{"formula": "Ba1 Cl1 F1", "sg": "F-43m, cubic", "xc": "LDA", "remark": "without LO-TO splitting", "maximum zone-center phonon frequency (no LO-TO splitting) [cm-1]": 219}
{"formula": "Bi1 Sb1 Se2 Te1", "sg": "R3m, rhombohedral", "xc": "PET-MAD-S 1.6+D3(BJ) (machine-learned potential)", "remark": "without LO-TO splitting", "maximum zone-center phonon frequency (no LO-TO splitting) [cm-1]": 198, "observed": "highest zone-centre phonon 186.6 cm⁻¹ (5 K, polarised Raman scattering)"}
{"formula": "CuPt-ordered Ga0.5Al0.5As", "case": "+1.5% uniaxial strain parallel to [0001]", "xc": "r2SCAN", "remark": "without LO-TO splitting", "maximum zone-center phonon frequency (no LO-TO splitting) [cm-1]": 358}
{"formula": "AlB2-type TaB2", "sg": "P6/mmm", "xc": "LDA", "remark": "without LO-TO splitting", "maximum zone-center phonon frequency (no LO-TO splitting) [cm-1]": 836}
{"formula": "C1 Fe1 O3", "sg": "R-3c, rhombohedral", "case": "pressure: 5 GPa", "xc": "LDA", "remark": "without LO-TO splitting", "maximum zone-center phonon frequency (no LO-TO splitting) [cm-1]": 1432}
{"formula": "antifluorite Mg2Pb", "case": "+1.5% equibiaxial strain in (001)", "xc": "EAM (force field)", "remark": "without LO-TO splitting", "maximum zone-center phonon frequency (no LO-TO splitting) [cm-1]": 168}
{"formula": "ordered Sn0.25Si0.75", "sg": "R3m, rhombohedral", "case": "at the lattice parameters of GeSi3", "xc": "PBEsol", "remark": "without LO-TO splitting", "maximum zone-center phonon frequency (no LO-TO splitting) [cm-1]": 530}
{"formula": "Al1 O6 Y3", "sg": "R3, rhombohedral", "xc": "SevenNet-0 (machine-learned potential)", "remark": "without LO-TO splitting", "maximum zone-center phonon frequency (no LO-TO splitting) [cm-1]": 616}
{"formula": "BiTeCl", "sg": "P63mc", "case": "+0.8% biaxial strain in the (0001) plane", "xc": "PBE+D3(BJ)", "remark": "without LO-TO splitting", "maximum zone-center phonon frequency (no LO-TO splitting) [cm-1]": 191}
{"formula": "Ca1 Cd1 F4", "sg": "P4/nmm, tetragonal", "xc": "PET-MAD-S 1.6+D3(BJ) (machine-learned potential)", "remark": "without LO-TO splitting", "maximum zone-center phonon frequency (no LO-TO splitting) [cm-1]": 481}
{"formula": "cubic SrTiO3", "sg": "Pm-3m", "case": "+1.6% biaxial strain in the (001) plane", "xc": "PBE", "remark": "without LO-TO splitting", "maximum zone-center phonon frequency (no LO-TO splitting) [cm-1]": 508, "observed": "unstrained SrTiO3 (cubic perovskite, Pm-3m): highest zone-centre phonon 546.1 cm⁻¹ (single crystal, 300 K, FTIR reflectivity)"}
{"formula": "Mo3 S8 Ta1", "sg": "Pmm2, orthorhombic", "xc": "GFN1-xTB (tight binding)", "remark": "doubtful: it relaxed to a cell whose proportions differ from the given one's by over 8%; without LO-TO splitting", "maximum zone-center phonon frequency (no LO-TO splitting) [cm-1]": 408}
{"formula": "2H-Ag", "xc": "PBE", "remark": "without LO-TO splitting", "maximum zone-center phonon frequency (no LO-TO splitting) [cm-1]": 165}
{"formula": "ordered Si0.5Ge0.5", "sg": "R-3m, rhombohedral", "case": "-1% equibiaxial strain in (11-20)", "xc": "Tersoff (force field)", "remark": "without LO-TO splitting", "maximum zone-center phonon frequency (no LO-TO splitting) [cm-1]": 515, "observed": "Si0.5Ge0.5 (diamond-type random alloy, Fd-3m): highest zone-centre phonon 490 cm⁻¹ (film, 300 K, Raman scattering)"}
{"formula": "Br1 K1", "sg": "Fm-3m, cubic", "case": "at the lattice parameters of RbBr", "xc": "PBEsol", "remark": "without LO-TO splitting", "maximum zone-center phonon frequency (no LO-TO splitting) [cm-1]": 77, "observed": "Br1 K1 (Fm-3m): highest zone-centre phonon 115 cm⁻¹ (film, far-infrared transmission)"}
{"formula": "CeB6", "sg": "Pm-3m", "case": "+1% uniaxial strain along [111]", "xc": "r2SCAN", "remark": "without LO-TO splitting", "maximum zone-center phonon frequency (no LO-TO splitting) [cm-1]": 1292, "observed": "unstrained CeB6 (Pm-3m): highest zone-centre phonon 1271 cm⁻¹ (single crystal, 300 K, Raman scattering)"}